reidite (ZrSiO4) (space group I41/a), (101) surface, 12.9 Å film / DFT (PBEsol) / electron affinity (EA): 2.26 eV
Mg2ZnO3 (space group P-3m1), (11-20) surface, 9.0 Å film / DFT (r2SCAN) / electron affinity (EA): 2.95 eV
ZnAlGaP₂I₂, free-standing 2D crystal / LAK (remark: doubtful) / electron affinity (EA): 3.27 eV
Sn2GeSiO8 (space group Cmm2), (010) surface, 9.6 Å film / SCAN / electron affinity (EA): 6.37 eV
GaAl2P3 (space group P3m1), (11-20) surface, 3.9 Å film / AM05 / electron affinity (EA): 3.54 eV
ZnSiN₂(112̄0) surface (space group R3m, #160), 9.2-Å-thick slab / DFT (PBEsol) / electron affinity (EA): 4.27 eV
ordered Si₀.₅Ge₀.₅(112̄0) surface (space group P3̄m1, #164), hydrogen-terminated film, 5.9 Å thick / HSEsol / electron affinity (EA): 2.96 eV
wurtzite MgTe(101̄0) surface (space group P6₃mc, #186), 15.8-Å-thick slab / HSE06@PBE / electron affinity (EA): 3.09 eV
ZrO₂ (zirconium oxide), thin (010)-oriented layer, around 10 angstroms thick, outermost oxygen swapped out for sulfur / DFT (PBE) / electron affinity (EA): 4.69 eV
ordered Hf₀.₅Zr₀.₅Se₀.₇₅S₁.₂₅, free-standing 2D crystal / TPSS / electron affinity (EA): 5.23 eV
HfSiC₂(112̄0) surface (space group P6₃mc, #186), 6.6-Å-thick slab / DFT (PBEsol) / electron affinity (EA): 2.85 eV
γ-TaNO(0 0 1) surface, 12.8-Å-thick slab / rev-vdW-DF2 / electron affinity (EA): 4.58 eV
Cu2CdSnO4 (space group C2/m), (010) surface, 8.1 Å film / optB88-vdW / electron affinity (EA): 4.87 eV
ordered PbZr₀.₅Ti₀.₅O₃(0 1 0) surface (space group Amm2, #38), 8.0-Å-thick slab / BLYP / electron affinity (EA): 2.23 eV
In2SeS (space group R3m), sheet, 1 layer / PBE+D3(BJ) (remark: doubtful) / electron affinity (EA): 4.33 eV
ordered In₀.₅Ga₀.₅Se (space group R3m, #160), free-standing 2D crystal, 3-layer slab / r2SCAN+rVV10 (remark: doubtful) / electron affinity (EA): 4.25 eV
rock-salt ScN (space group Fm-3m), (001) surface, 11.3 Å film / PBE0 / electron affinity (EA): 2.70 eV
BaSrO2 (space group R-3m), (11-20) surface, 7.6 Å film / HSE06@PBE / electron affinity (EA): 1.07 eV
γ-GaSe (space group R3m), sheet, 3 layers / PBE+D3(BJ) / electron affinity (EA): 4.07 eV [lab value: GaSe (phase not stated): electron affinity 3.35 eV]
HgTe, (110) film, about 12 Å thick / HSE06@PBE / electron affinity (EA): 4.19 eV
LiNbO3-type MgSiO₃(112̄0) surface, 9.7-Å-thick slab / HSE06@PBE / electron affinity (EA): 2.29 eV
β-Ga₂O₃(1 0 0) surface, 6.1-Å-thick slab / DFT (PBE) / electron affinity (EA): 5.03 eV [lab value: electron affinity 4 eV (single crystal, (100) face, photoemission spectroscopy)]
B3 AlP(1 1 0) surface, 7.7-Å-thick slab / PBE+D3 / electron affinity (EA): 4.19 eV
GeSi₅(0 1 0) surface (space group Imm2, #44), hydrogen-terminated film, 11.6 Å thick / DFT (PBEsol) / electron affinity (EA): 3.72 eV
In₂GaAs₃ (indium gallium arsenide) (space group P3m1, #156), (112̄0)-oriented surface, 8.4-Å-thick slab / PBE+D3(BJ) / electron affinity (EA): 3.80 eV
HfZrTiSe₆ (hafnium zirconium titanium selenide) (space group P312, #149), free-standing 2D crystal, layer number N = 1 / vdW-DF-cx / electron affinity (EA): 5.29 eV
ordered Hf₀.₂₅Zr₀.₅Ti₀.₂₅Se₂ (space group P2/m, #10), free-standing 2D crystal, layer number N = 1 / r2SCAN+D3(BJ) / electron affinity (EA): 5.35 eV
ordered Sn₀.₂₅Si₀.₇₅(112̄0) surface (space group P3m1, #156), hydrogen-terminated film, 10.0 Å thick / DFT-LDA / electron affinity (EA): 3.63 eV
Ga₃PAs₂(112̄0) surface (space group P3m1, #156), 5.9-Å-thick slab / DFT (PBEsol) / electron affinity (EA): 4.94 eV
ordered Si₀.₅Ge₀.₂₅Sn₀.₂₅(112̄0) surface (space group R3m, #160), hydrogen-terminated film, 4.1 Å thick / DFT (PBE) / electron affinity (EA): 2.99 eV
galena (PbS) (space group Fm-3m), (110) surface, 10.6 Å film / hybrid DFT (HSE06) / electron affinity (EA): 4.16 eV [lab value: PbS (Fm-3m): electron affinity 4.6 eV (300 K)]
In₃Se₂S (space group Cm, #8), free-standing 2D crystal, layer number N = 1 / optB88-vdW (remark: doubtful) / electron affinity (EA): 4.42 eV